Calculated properties

## 3R-NbS<sub>2</sub>, atomically thin sheet, 4 monolayers
PBE+D3(BJ) results
mean distance to the nearest neighbour: 2.466 Å
height between the outermost atoms: 20.90 Å
mean spacing of the layers: 5.919 Å

## Ti<sub>3</sub>HfO<sub>8</sub> [C222], In on the Ti site (InTi) (site 1 of 2), 1 of 9 replaced
GGA-PBE results
remark: doubtful: it includes the strain energy of another functional's geometry
substitution energy: 7.0 eV

## Na<sub>2</sub>SO<sub>4</sub>-V, neutral Na vacancy (VNa), calculated in a cell of 42 atoms
r²SCAN+D4 results
net spin moment of the cell: 1 μB
largest spin moment on one atom: 0.072 μB

## fcc Pt, (110) surface plane, d<sub>slab</sub> = 20.8 Å
r²SCAN+rVV10 results
density of states within about 0.2 eV of the Fermi level: 1.656 states/eV per atom

## VWN2 [P-6m2], (11-20) surface, 7.1 Å film
GGA-PBE results
surface energy: 2.5 J/m²

## Ti<sub>3</sub>ZrSi<sub>4</sub> [Pmmm]
GGA-PBEsol results
lattice constant a: 3.680 Å
lattice constant b: 4.251 Å
lattice constant c: 7.655 Å
density: 4.813 g/cm³
mean distance to the nearest neighbour: 2.632 Å
mean distance from Zr to its 12 nearest neighbours: 2.806 Å

## Bi<sub>2</sub>Mg<sub>2</sub>Ca [P-3m1], neutral Bi antisite on the Mg site (BiMg), vs. pure elements, 30 atoms/cell
GGA-PBEsol results
formation energy: 2.0 eV

## Ti<sub>2</sub>ZrN<sub>3</sub> [I4/mmm]
r2SCAN meta-GGA results
lattice constant a: 3.100 Å
lattice constant c: 13.11 Å

## beta-NaFeO2-type MgSiN<sub>2</sub>
HSE06@PBE results
calculated smallest direct gap: 5.781 eV
lab value: MgSiN2 (Pna21): smallest direct gap 6.35 eV (film, optical transmittance)

## CoAu [P4/mmm], (110) surface, 7.8 Å film
GGA-PBE results
work function: 4.9 eV

## SiC [C2], neutral Si antisite on the C site (SiC) (site 1 of 3), calculated in a cell of 30 atoms
GGA-PBEsol results
mean outward shift of the defect site's first shell of neighbours: 0.300 Å
largest shift of a host atom: 0.538 Å

## Au [Fm-3m], (111) surface plane, d<sub>slab</sub> = 7.1 Å
PBEsol+D3(BJ) results
remark: doubtful
density of states within about 0.2 eV of the Fermi level: 0.311 states/eV per atom

## Ga4SeS3 [P3m1], neutral Se-on-S antisite (site 1 of 3), 32-atom cell, from the pure elements
PET-MAD-S 1.6+D3(BJ) (machine-learned potential) results
formation energy: 0.3 eV

## VSc<sub>2</sub>N<sub>3</sub> [P-3m1]
GGA-PBE results
lowest optical phonon at the zone centre (negative if imaginary): 157.7 cm⁻¹

## diamond (C), neutral lattice vacancy (VC), calculated in a cell of 54 atoms
GGA-PBE results
calculated widest gap near the Fermi level: 2.175 eV
calculated gap between filled and empty levels: 0.000 eV
lab value: C (diamond, Fd-3m): band gap 5.47 eV (undoped)

## NiCoFe, (100)-oriented film, approximately 12 Å in thickness, {0001}-oriented in the parent hexagonal frame, platinum in place of the outermost cobalt
DFT-LDA results
density of states within about 0.2 eV of the Fermi level: 1.335 states/eV per atom
spin polarisation near the Fermi level: 1.44 %
largest spin moment on one atom: 1.915 μB